GaAl4N2P3 (I-4m2)
functional: DFT-LDA
average volume per atom: 15.4 Å^3/atom

manganese iridium cobalt germanide MnIrCoGe (F-43m)
functional: r²SCAN
average volume per atom: 13.0 Å^3/atom

Al3BN2P2 (P-4m2), +0.8% biaxial strain in the (001) plane
functional: optB88-vdW
average volume per atom: 13.2 Å^3/atom

Pt-Cd compound Pt5Cd (Cmmm)
functional: PET-OMAD-S (machine-learned potential)
average volume per atom: 15.5 Å^3/atom

ordered Ca2Ta0.5Nb0.5N3 (C2)
functional: HSE
average volume per atom: 15.3 Å^3/atom

Cu-Ag compound Cu3Ag (I4/mmm)
functional: HSE
average volume per atom: 13.5 Å^3/atom

Zn2MgSeTe2 (P3m1), +2.4% [0001] uniaxial strain
functional: revTPSS
average volume per atom: 28.3 Å^3/atom

Bi3Sb2Te (P-3m1)
functional: DFT-LDA
average volume per atom: 31.2 Å^3/atom

RbKMg2As2 (P4mm)
functional: r²SCAN
average volume per atom: 27.8 Å^3/atom

La-Cu-In compound La4CuIn3 (Pmm2), +1% [010] uniaxial strain
functional: PET-OMat-S (machine-learned potential)
average volume per atom: 31.1 Å^3/atom

scandium tin telluride ScSnTe (P4/nmm), under 4 GPa pressure
functional: r2SCAN-L
average volume per atom: 23.9 Å^3/atom

CuAsTe (Pmn2_1)
functional: r²SCAN
average volume per atom: 21.4 Å^3/atom

Ga3B3As4Sb2 (P3m1)
functional: r²SCAN
average volume per atom: 19.8 Å^3/atom

strontium gold zinc silicide Sr2Au2ZnSi5 (Amm2), -0.5% [100] uniaxial strain
functional: mBEEF
average volume per atom: 19.5 Å^3/atom

GaAlAsBi (P3m1)
functional: DFT-LDA
average volume per atom: 26.2 Å^3/atom

MgPd5 (Cmmm), +1.2% biaxial strain in the (001) plane
functional: r²SCAN
average volume per atom: 15.2 Å^3/atom

ordered MgTe0.5Se0.5 (P4/nmm), 2/2 superlattice
functional: GGA-PBEsol
average volume per atom: 23.1 Å^3/atom

CsBrF2 (Pnnm)
functional: PBEsol+D3
remark: doubtful: it relaxed to a cell whose proportions differ from the given one's by over 8%
average volume per atom: 26.6 Å^3/atom

Ca2Cu2AsSb (P-6m2), +2.4% biaxial strain in the (10-10) plane
functional: HSE
average volume per atom: 22.7 Å^3/atom

YGe2TaO8 (I-4)
functional: GGA-PBEsol
average volume per atom: 10.5 Å^3/atom

lanthanum nickel phosphide La2NiP2 (I4/mmm)
functional: DFT-LDA
average volume per atom: 23.3 Å^3/atom

trigonal BaSi2 (P-3m1), -1.5% biaxial strain in the (11-20) plane
functional: r²SCAN
average volume per atom: 25.0 Å^3/atom
lab value: unstrained BaSi2 (P-3m1): volume 25.20 Å³/atom (diffraction)

ordered Sc0.25Ga0.25Al0.5N (Pmm2)
functional: vdW-DF2
average volume per atom: 12.3 Å^3/atom

barium lutetium tungsten oxide Ba2LuWO6 (C2/m)
functional: r²SCAN
average volume per atom: 14.4 Å^3/atom